First-principles data

formula; space group; case; theory; remark; result; experiment
Mg2PbSiAs4; #82; -; BEEF-vdW; -; "C13 37.62 GPa; C33 62.64 GPa; C44 31.16 GPa; Voigt-Reuss-Hill Poisson ratio ν_VRH 0.293; polycrystalline longitudinal elastic wave velocity v_l 4.172 km s⁻¹; transverse acoustic velocity v_T in polycrystalline form 2.257 km s⁻¹"; -
silver thioarsenate; #121; -; r2SCAN+D4+SOC; -; volume 22 Å3/atom; Ag3AsS4 (Pmn21): volume 22.33 Å³/atom (diffraction)
vanadium monosulfide; #187; -; DFT (PBEsol); -; E_f -1.1 eV per atom; VS (B8, P63/mmc): formation enthalpy -188 kJ/mol (298 K)
SrHfNiAs2; #119; -; PBEsol+DMFT; -; "long-time d-shell moment in the paramagnet (maximum over sites) 0.034 μB; maximum instantaneous local moment of a d shell 0.988 μB"; -
Cs4KCuO2S; #123; -; MACE-MPA-0+D3(BJ) (machine-learned potential); -; "C44 5.09 GPa; Voigt-Reuss-Hill Poisson ratio ν_VRH 0.328; polycrystalline longitudinal elastic wave velocity v_l 3.075 km s⁻¹; transverse acoustic velocity v_T in polycrystalline form 1.555 km s⁻¹; θ_D^el 161.2 K"; -
TaSi5C6; #156; -; DFT (r2SCAN); -; E_f -0.2 eV per atom; -
Ca2VAsO7; #8; uniaxial [100] strain of -0.5%; DD-r2SCANH; -; computed minimum direct band gap 7.084 eV; -
Zr2TaCN; #5; -; r2SCAN-L; doubtful: it includes the strain energy of another functional's geometry; E_f -1.1 eV per atom; -
V2MoZn; #129; -; DFT (PBEsol); -; lowest optical-branch frequency at the BZ center (negative for an imaginary mode) 67.29 cm⁻¹; -
Ca3InN; #221; -; DFT (PBEsol); without LO-TO splitting; highest phonon wavenumber at q = 0 (without LO–TO splitting) 278 cm⁻¹; -
ordered Cd0.75Hg0.25Se0.5Te0.5; #156; -; DFT (r2SCAN); -; E_f -0.6 eV per atom; -
TiOs2Si; #225; -; HISS; without LO-TO splitting; highest phonon wavenumber at q = 0 (without LO–TO splitting) 332 cm⁻¹; -
Sn2GeS3Se3; #156; -; r2SCAN+D3(BJ); -; average electron effective mass 0.44 m0; -
Ba3Bi2O8; R-3m; -; r2SCAN+D3(BJ); -; computed minimum direct band gap 1.908 eV; -
bismuth selenobromide; #11; -; DFT (LDA); without LO-TO splitting; highest phonon wavenumber at q = 0 (without LO–TO splitting) 181 cm⁻¹; BiSeBr (Pnma): highest zone-centre phonon 180 cm⁻¹ (film, Raman)
In3Al3PAs5; #156; -; revTPSS; -; harmonic average of the effective mass of holes over crystal directions 0.195 m0; -
Ga2O3; P63/mmc; -; PET-MAD-S 1.6 (machine-learned potential); -; volume 10 Å3/atom; Ga2O3 (C2/m): volume 10.44 Å³/atom (273 K, diffraction)
OsPdBi; #216; -; DFT (r2SCAN); without LO-TO splitting; highest phonon wavenumber at q = 0 (without LO–TO splitting) 176 cm⁻¹; -
ordered Mg0.5Hg0.25Zn0.25Se; #156; -; PET-OMat-S (machine-learned potential); -; "G_Hill 16.63 GPa; Hill Young's modulus E_H 44.51 GPa; C11 69.13 GPa; C12 36.34 GPa; C13 31.15 GPa; C33 77.70 GPa"; -
BeCdSn2As4; #82; -; DFT (r2SCAN); -; harmonic average of the effective mass of holes over crystal directions 0.096 m0; -
titanium(II) sulfide; #62; constrained to the TiSe lattice; TPSS; -; computed band gap E_g 0.0 eV; -
NiAl4Ga; #123; -; LAK; -; computed band gap E_g 0.0 eV; -
Ga2AlB2N5; #160; -; DFT (r2SCAN); -; E_f -0.8 eV per atom; -
germania; #62; -; hybrid DFT (HSE06); -; E_f -1.6 eV per atom; GeO2 (phase not stated): formation enthalpy -580 kJ/mol (298 K)